At the r2SCAN level, marcasite-type OsTe2 (absolute temperature 300 K) shows a cubic force at classical thermal amplitudes (% of harmonic) of 11, a percent 4-phonon contribution to τ⁻¹ of heat-carrying phonons of 5 and a percentage contribution of tunneling to thermal conductivity of 0.00. At the r2SCAN level, Li2NaBP2O8 (P-1, triclinic) (remark: without LO-TO splitting) shows a highest-frequency Γ mode without LO–TO splitting of 1196 cm⁻¹. At the HSE06 + SOC level, holes in SiSe2 (I4/mcm) shows a thermoelectric power at 900 K and a carrier density of 1e+18 cm⁻³ of 699 μV K⁻¹, a thermoelectric power at 900 K and a carrier density of 1e+19 cm⁻³ of 501 μV K⁻¹, a thermoelectric power at 900 K and a carrier density of 1e+20 cm⁻³ of 306 μV K⁻¹ and a thermoelectric power at 900 K and a carrier density of 1e+21 cm⁻³ of 134 μV K⁻¹. According to HSE06 + SOC, electron carriers in Ca2NBr (R-3m, rhombohedral) has a thermoelectric power at 900 K and a carrier density of 1e+18 cm⁻³ of -677 μV K⁻¹, a thermoelectric power at 900 K and a carrier density of 1e+19 cm⁻³ of -479 μV K⁻¹, a thermoelectric power at 900 K and a carrier density of 1e+20 cm⁻³ of -284 μV K⁻¹ and a thermoelectric power at 900 K and a carrier density of 1e+21 cm⁻³ of -116 μV K⁻¹. According to r2SCAN+U, NiMgSiO4 (Pnma, orthorhombic) has an rms displacement u_rms of Si along [100] at T = 298 K of 0.062 Å, a √⟨u_b²⟩ of Si at 298 K of 0.061 Å, a r.m.s. amplitude of thermal vibration of Si along the c-axis at T = 298 K of 0.052 Å, an rms displacement u_rms of O along [100] at T = 298 K of 0.073 Å, a √⟨u_b²⟩ of O at 298 K of 0.071 Å and a r.m.s. amplitude of thermal vibration of O along the c-axis at T = 298 K of 0.066 Å. According to r2SCAN + SOC, electrons in C8HCsN4O2 (P-1) (remark: The electrons are so heavy that they may hop rather than move in bands, which the calculation assumes) has a thermoelectric power at 300 K and a carrier density of 1e+18 cm⁻³ of -719 μV K⁻¹, a thermoelectric power at 300 K and a carrier density of 1e+19 cm⁻³ of -521 μV K⁻¹, a thermoelectric power at 300 K and a carrier density of 1e+20 cm⁻³ of -323 μV K⁻¹ and a thermoelectric power at 300 K and a carrier density of 1e+21 cm⁻³ of -127 μV K⁻¹. At the r2SCAN level, Rb2Fr3IO6 (C2/m, monoclinic) (remark: has imaginary modes) shows a largest imaginary phonon frequency of -12 cm⁻¹ and a phonon cutoff frequency of 631 cm⁻¹. According to r2SCAN, CdSiN2 (I-42d, tetragonal) has a volume per atom of 11.8 Å³/atom. According to r2SCAN, RuGe4P4 (P1, triclinic) has a vibrational frequency with the highest IR intensity of 226 cm⁻¹, an I_IR of the strongest band of 362 km/mol, a total infrared intensity of 1992 km/mol and a highest polar longitudinal optical phonon frequency of 420 cm⁻¹. According to r2SCAN+rVV10, ZrTl2S3 (P2_1/m, monoclinic) has a volume per atom of 25.3 Å³/atom. As measured, it has a volume of 25.30 Å³/atom (293 K, diffraction). At the r2SCAN level, Mg3Ag5F12 (P-62m, hexagonal) shows a mean force-constant self-term for Ag of 60 N/m, a mean force-constant self-term for Mg of 181 N/m and a mean force-constant self-term for F of 83 N/m. At the r2SCAN+U level, SrFe3P4O14 (P2_1/c, monoclinic) (absolute temperature 600 K) shows a κ_L along a in a single 100 nm grain of 1.7 W m⁻¹ K⁻¹, a phonon thermal conductivity in the b direction inside one 100 nm grain of 1.5 W m⁻¹ K⁻¹ and a lattice contribution to the thermal conductivity along c within one grain of size 100 nm of 1.7 W m⁻¹ K⁻¹. According to r2SCAN+rVV10, Zn2CdMgTe4 (I-42m, tetragonal) has a 1D u_rms(Mg) at 298 K of 0.132 Å, a 1D u_rms(Cd) at 298 K of 0.140 Å, a 1D u_rms(Zn) at 298 K of 0.133 Å and a 1D u_rms(Te) at 298 K of 0.117 Å. At the r2SCAN level, NbIr3Ba4O12 (R-3m, rhombohedral) shows a directionally averaged high-frequency permittivity of 7.59. At the r2SCAN level, orthorhombic BaSi2 (Pnma) shows a Ba-projected ⟨ω_ph⟩ of 77 cm⁻¹ and a Si-projected ⟨ω_ph⟩ of 249 cm⁻¹. At the r2SCAN level, CuDy3GeS7 (P6_3, hexagonal) (absolute temperature 600 K) shows a κ_L along a in a single 100 nm grain of 0.84 W m⁻¹ K⁻¹, a phonon thermal conductivity in the b direction inside one 100 nm grain of 0.84 W m⁻¹ K⁻¹ and a lattice contribution to the thermal conductivity along c within one grain of size 100 nm of 0.93 W m⁻¹ K⁻¹. According to r2SCAN, LiB6C (Amm2) (at 600 K) has a κ_L along a in a single 100 nm grain of 15 W m⁻¹ K⁻¹, a phonon thermal conductivity in the b direction inside one 100 nm grain of 8.8 W m⁻¹ K⁻¹ and a lattice contribution to the thermal conductivity along c within one grain of size 100 nm of 15 W m⁻¹ K⁻¹. At the r2SCAN level, AlCo8 (I4/mmm, tetragonal) shows a Δa/a (%) per 1% ΔV/V of 0.33 and an axial strain ε_c (%) at a volume strain of 1% of 0.34. According to r2SCAN+U, ZnCo4O8 (C2/m) (at 600 K) has a heat-carrier mean free path (median) of 3.9 nm, a thermal-conductivity-weighted median phonon group velocity of 4.0 km/s and a median relaxation time of heat-carrying phonons of 1.1 ps. According to r2SCAN, Cd4TeSe3 (P-43m, cubic) has an average static dielectric constant of 10.2, an average polar optical phonon (POP) energy of 24 meV and an average phonon energy ⟨ħω⟩ of 15 meV. According to r2SCAN, BaPtP2O8 (C2/m, monoclinic) (absolute temperature 300 K) has a frequency at 50% cumulative lattice thermal conductivity of 69 cm⁻¹ and a frequency at 90% cumulative lattice thermal conductivity of 279 cm⁻¹. At the r2SCAN+rVV10 level, Au2Ba4AsP (P2/m, monoclinic) shows a vibrational Helmholtz energy A_vib at 50 K of 14 meV atom⁻¹, a vibrational Helmholtz energy A_vib at 100 K of 5 meV atom⁻¹, a vibrational Helmholtz energy A_vib at 200 K of -30 meV atom⁻¹, a vibrational Helmholtz energy A_vib at 298 K of -76 meV atom⁻¹, a vibrational Helmholtz energy A_vib at 600 K of -263 meV atom⁻¹ and a vibrational Helmholtz energy A_vib at 1000 K of -571 meV atom⁻¹. According to r2SCAN and HSE06, MoGd2O6 (I-42m, tetragonal) has an elastic stiffness constant C11 of 158 GPa, an elastic stiffness constant C12 of 107 GPa, an elastic stiffness constant C13 of 104 GPa, an elastic stiffness constant C33 of 208 GPa, an elastic stiffness constant C44 of 12.3 GPa and an elastic stiffness constant C66 of 74.7 GPa. At the HSE06 + SOC level, holes in Sb2AsSe2 (C2/m) shows a highest power factor normalised by the relaxation time at 300 K of 5.0 ×10¹⁰ W/(m K² s), a highest power factor normalised by the relaxation time at 600 K of 15 ×10¹⁰ W/(m K² s) and a highest power factor normalised by the relaxation time at 900 K of 26 ×10¹⁰ W/(m K² s).